Calculated properties

Task: estimate the DFT-PBE result for a neutral Mo vacancy defect (site 4 of 5) in Mo₅P₇TaW (P3m1) (42 atoms/cell).
Answer: DOS within ~0.4 eV of EF 0.418 states/eV per atom

Q: What does DFT-PBE give for neutral interstitial Ga in As₂Ga₃InSb₂ (Pm) (32 atoms/cell)?
A: The DOS within ~0.4 eV of EF is 0.115 states/eV per atom.

Task: estimate the rSCAN result for ordered Hf₀.₇₅Zr₀.₂₅N (Pmmm).
Answer: DOS within ~0.4 eV of EF 0.292 states/eV per atom

Task: estimate the DFT-PBE result for a vanadium-for-Mo substitution in MoS₄Ti (P6̄m2) (sublattice concentration 1/4).
Answer: DOS within ~0.4 eV of EF 0.350 states/eV per atom

Task: estimate the SCAN result for BaMoO₃ (Cmmm) (+2% biaxial strain in the (110) plane, indexed on the ordered cell).
Answer: DOS within ~0.4 eV of EF 0.410 states/eV per atom

Q: What does LDA (VWN) give for LuPtSn (P6̄2m)?
A: The DOS within ~0.4 eV of EF is 0.354 states/eV per atom.

Task: estimate the DFT-r2SCAN result for CaCu5-type Co₅Y.
Answer: DOS within ~0.4 eV of EF 1.055 states/eV per atom, spin polarization near EF -71.55 % and max. atomic spin moment ms 1.859 μB
In the lab, it shows an ordered moment of 1.48 μB (for Co, 290 K, neutron powder diffraction).

Task: estimate the PW91 result for a S-for-Cl substitution (4-fold site) in Cl₃PSc₂ (P4/mmm) (8.33% S substitution) (remark: doubtful).
Answer: DOS within ~0.4 eV of EF 0.326 states/eV per atom